Simulation summary

formula, space group, system, method, remark, result, experiment
fluorite-type LaH₂, Fm3̄m, "under biaxial strain of +3% in the (110) plane, other dimensions fixed", HSE06 hybrid DFT, -, calculated band gap 0.00 eV, "unstrained LaH2 (Fm-3m): band gap 0 eV (a metal, no gap)"
RbBa₂TlI₆, R3, -, PBEsol+D3, -, calculated direct band gap 4.130 eV, -
NiCu₄, I4/m, -, EAM (force field), without LO-TO splitting, highest optical phonon frequency at Γ 257 cm-1, -
LuPtP, P-6m2, on the lattice of YPtP, r2SCAN meta-GGA, -, mean nearest-neighbour (NN) spacing 2.603 Å; average Lu-site bond length (12 nearest neighbors) 3.073 Å, -
ZnZr₃N₄, I4/mmm, -, HSE06 hybrid DFT, -, atomic volume 11.6 A^3/atom, -
K2CdSiTe4, I-42m, +1.2% shear strain between [110] and [001], r2SCAN meta-GGA, without LO-TO splitting, highest optical phonon frequency at Γ 342 cm-1, -
TlSbF₆, R3̄m, shear strain of +4.5% between the [11̄00] and [112̄0] directions, DFT (PBEsol), -, "lowest optical phonon frequency at Γ (imaginary shown as negative) -31.48 cm-1; orientationally averaged electronic relative permittivity ε_r,∞ 2.466; static refractive index n(0) averaged over directions 1.570", -
4H-Cu, P6₃/mmc, -, DFT (PBEsol), -, atomic volume 11.3 A^3/atom, Cu (Fm-3m): volume 11.58 Å³/atom (diffraction)
NiRhF₆, R3̄, ε_biax = +2.4% in the (0001) plane, r2SCAN meta-GGA, -, highest spin magnetic moment among all atomic sites 1.803 Bohr magnetons; strain energy per atom 2.108 meV/atom; mean in-plane normal stress in the tension-positive convention 1.151 GPa, -
LiTa₃O₈, Cm, -, DFT (PBEsol), -, Hill-averaged shear modulus G_H 53.52 GPa; polycrystalline Young's modulus (Hill) 141.1 GPa; maximum phonon frequency at Γ (simulation cell) 950.0 cm-1; isotropic Poisson ratio (VRH) 0.318; longitudinal sound speed in the polycrystalline material 5.332 km s⁻¹; shear sound speed (polycrystalline) 2.755 km s⁻¹, -
VIr₃, P6₃/mmc, -, vdW-DF3-opt2, -, atomic volume 13.8 A^3/atom, VIr3 (Pm-3m): volume 13.83 Å³/atom (diffraction)
rock-salt ZrN, Fm-3m, +1.5% uniaxial strain along [111], r2SCAN meta-GGA, -, D(E) averaged from about 0.2 eV below to about 0.2 eV above E_F 0.327 states/eV per atom; mean Fermi velocity ⟨v_F⟩ 10.21 10⁵ m/s; Drude plasma energy ħω_p averaged over directions 8.764 eV; unscreened plasma energy in the basal plane 8.754 eV; Drude plasma frequency for light polarized along c 8.784 eV; ρ × λ (directional average) 6.853 10⁻¹⁶ Ω m², "ZrN (Fm-3m): plasma energy 8.08 eV (film, Drude-Lorentz fit to a published dielectric function), plasma energy 8.07 eV (at room temperature, by spectroscopic ellipsometry, on an epitaxial film), plasma energy 8.07 eV (film, 295 K, Drude-Lorentz fit to published optical spectra)"
Mn₂Fe₄Al₃Sn₃, Imm2, -, r2SCAN meta-GGA, -, average distance between Al and its 6 nearest neighbours 2.594 Å, -
ordered Ta₀.₅Nb₀.₅Mo₃, P4/mmm, ε_biax = -1% in the (100) plane, PET-MAD-S 1.6 (machine-learned potential), without LO-TO splitting, highest optical phonon frequency at Γ 235 cm-1, -
KSnP, P3m1, -, r2SCAN meta-GGA, -, density 3.507 g/cm³; mean nearest-neighbour (NN) spacing 2.828 Å; cell parameter a 4.000 Å; lattice parameter c 6.451 Å; average K-site bond length (3 nearest neighbors) 3.214 Å, -
ordered PbS₀.₄Se₀.₆, Immm, -, TASK, -, calculated band gap 1.44 eV, -
A15 Mo₃Ir, -, external pressure of 5 GPa, r2SCAN meta-GGA, -, cell parameter a 4.940 Å; density 13.22 g/cm³; mean nearest-neighbour (NN) spacing 2.543 Å; shortest Ir–neighbor distance in the first coordination shell 2.762 Å; longest Ir–X distance (X = first-shell neighbor) 2.762 Å; volume change -1.603 %, Mo3Ir (Pm-3n) at ambient pressure: a = 4.97 Å (experimental value quoted from ICSD 600761)
SrCaBiSbO₆, R3, -, r2SCAN meta-GGA, -, static dielectric constant 27.6, -
GaAl₂P₃, C222₁, -, DFT (PBEsol), -, atomic volume 20.4 A^3/atom, -
Hf₂ZrS₆, P3̄1m, -, HSEsol, doubtful: it includes the strain energy of another functional's geometry, mixing enthalpy with respect to P3̄m1 HfS₂ and P3̄m1 ZrS₂ 0.552 meV/atom, -
YPdP, P6₃/mmc, -, DFT (PBEsol), -, Hill-averaged shear modulus G_H 51.08 GPa; polycrystalline Young's modulus (Hill) 135.0 GPa; C11 235.7 GPa; C12 124.0 GPa; C13 83.27 GPa; C33 141.0 GPa, -
ScHfTi2P2, I4mm, -, DFT (PBEsol), -, C33 306.3 GPa; C44 99.70 GPa; Drude plasma energy ħω_p averaged over directions 3.780 eV; unscreened plasma energy in the basal plane 4.240 eV; Drude plasma frequency for light polarized along c 2.628 eV; ρ × λ (directional average) 12.56 10⁻¹⁶ Ω m², -
PbMgSSe, C2/m, -, rVV10, -, calculated direct band gap 1.135 eV, -
ordered RbCd₀.₅Zn₀.₅P, P6̄m2, -, HSE06 hybrid DFT, -, atomic volume 28.7 A^3/atom, -